Simulation summary

Q: What does vdW-DF-cx give for NbW3Se7Te [P3m1]?
A: The heat of formation is -0.57 eV atom⁻¹.

Task: estimate the revTPSS result for HfZn2O4 [C2/m] (remark: doubtful: it includes the strain energy of another functional's geometry).
Answer: heat of formation -2.24 eV atom⁻¹

Task: estimate the r2SCAN+D3(BJ) result for PbMg2GeAs4 [I-4].
Answer: heat of formation -0.29 eV atom⁻¹

Q: What does LAK give for Cu3SbS4 [P-43m] (remark: doubtful: it includes the strain energy of another functional's geometry)?
A: The heat of formation is -0.39 eV atom⁻¹.
Measurements on Cu3SbS4 (I-42m) find a formation enthalpy of -248 kJ/mol (powder, 298 K, EMF).

Q: What does r2SCAN give for CuK2F2Br2 [C2/m]?
A: The heat of formation is -2.00 eV atom⁻¹.

Task: estimate the PBEsol result for MoHgN2 [P63mc].
Answer: heat of formation -0.03 eV atom⁻¹

Task: estimate the SOGGA11 result for Pb2SiGe3 [Imm2] (remark: doubtful: it includes the strain energy of another functional's geometry).
Answer: heat of formation 0.27 eV atom⁻¹

Task: estimate the SevenNet-l3i5 (machine-learned potential) result for ZnBe4Se5 [I-4m2].
Answer: heat of formation -0.78 eV atom⁻¹

Task: estimate the PBEsol result for K6Au2SeS3 [R3].
Answer: heat of formation -0.96 eV atom⁻¹

Q: What does LDA give for InTi4SiN2 [P-6m2]?
A: The heat of formation is -1.43 eV atom⁻¹.

Task: estimate the PBEsol result for KAg2PTe4 [I-42m].
Answer: heat of formation -0.15 eV atom⁻¹

Q: What does rVV10 give for Ga3In3S3Te2Se [P31m]?
A: The heat of formation is -0.43 eV atom⁻¹.

Q: What does PET-OMat-S (machine-learned potential) give for Ga2AgCo2 [P-3m1]?
A: The heat of formation is 0.09 eV atom⁻¹.

Q: What does rVV10 give for BiInSb2S6 [R3m]?
A: The heat of formation is -0.46 eV atom⁻¹.

Task: estimate the PBEsol result for CaSrBa2 [F-43m].
Answer: heat of formation 0.02 eV atom⁻¹

Task: estimate the r2SCAN result for YHf2NbO8 [I-4].
Answer: heat of formation -3.57 eV atom⁻¹

Task: estimate the BEEF-vdW result for Pb3Si3Ge2 [Pmm2].
Answer: heat of formation 0.34 eV atom⁻¹

Task: estimate the HSE06 result for Ru2Sc3Zn [P4/mmm] (remark: doubtful: it includes the strain energy of another functional's geometry).
Answer: heat of formation -0.68 eV atom⁻¹

Q: What does r2SCAN+rVV10 give for Ti2Ag3 [C2/m]?
A: The heat of formation is 0.07 eV atom⁻¹.

Q: What does rVV10 give for GeSc2Te4 [R-3m]?
A: The heat of formation is -0.83 eV atom⁻¹.

Task: estimate the PET-MAD-S 1.6 (machine-learned potential) result for TiNa2K2Te4 [C222].
Answer: heat of formation -1.09 eV atom⁻¹

Q: What does PBEsol give for Be3Cd3Se2Te4 [P3m1]?
A: The heat of formation is -0.31 eV atom⁻¹.

Task: estimate the LDA result for GaAlIn2S4 [C2].
Answer: heat of formation -0.68 eV atom⁻¹

Task: estimate the r2SCAN result for Nb3C2 [C2/m].
Answer: heat of formation -0.68 eV atom⁻¹